{"compound": "AgIr", "space_group": "P6̄m2, No. 187", "system": "at the lattice parameters of CoAg", "method": "DFT (PBEsol)", "calculated electronic band gap [eV]": 0.00}
{"compound": "fluorite O₂Zr", "method": "DFT (LDA)", "formation enthalpy [eV per atom]": -3.87, "measured": "O2Zr (phase not stated): formation enthalpy = -1101.3 kJ/mol (298 K)"}
{"compound": "N₂TaV", "space_group": "Imm2, No. 44", "method": "MACE-MPA-0 (machine-learned potential)", "bulk modulus B [GPa]": 320}
{"compound": "GeIn₆N₈Zn", "space_group": "P3m1, No. 156", "method": "mBJ", "me* [m_0]": 0.10}
{"compound": "AlMo", "space_group": "Cmmm, No. 65", "system": "at the lattice parameters of TiMo", "method": "DFT (PBE)", "avg. Fermi velocity vF [10⁵ m/s]": 5.056}
{"compound": "GeN₂Zn", "space_group": "R3m, No. 160", "method": "DFT (PBE)", "cell volume per atom [Å³ per atom]": 12.1, "measured": "GeN2Zn (Pna21): volume = 11.40 Å³/atom (diffraction)"}
{"compound": "Cl₆W", "space_group": "Im3̄m, No. 229", "system": "ε_biax = +1% in the (001) plane", "method": "DFT (LDA)", "strain energy [meV per atom]": -0.337, "direction-averaged in-plane stress σip (positive for tension) [GPa]": 0.304}
{"compound": "C₈GeSi₇", "space_group": "P3m1, No. 156", "system": "-1% uniaxial deformation along [0001]", "method": "DFT (PBE)", "calculated electronic band gap [eV]": 2.07}
{"compound": "C₆NbTa₅", "space_group": "Pmmm, No. 47", "method": "RPBE", "density of states N(E) averaged over approximately EF ± 0.4 eV [states/eV per atom]": 0.311}
{"compound": "AlInN₃Sc", "space_group": "Imm2, No. 44", "method": "PET-OMat-S+D3(BJ) (machine-learned potential)", "min. optical phonon freq. at Γ (imag. as negative) [cm^-1]": -124.9}
{"compound": "B₇InN₈", "space_group": "Cmm2, No. 35", "method": "rev-vdW-DF2", "me* [m_0]": 0.75}
{"compound": "Ba₂O₆TiZr", "space_group": "Fm3̄m, No. 225", "system": "relaxed from Fm-3m", "method": "rigid-ion Morse (force field)", "cell volume per atom [Å³ per atom]": 13.7}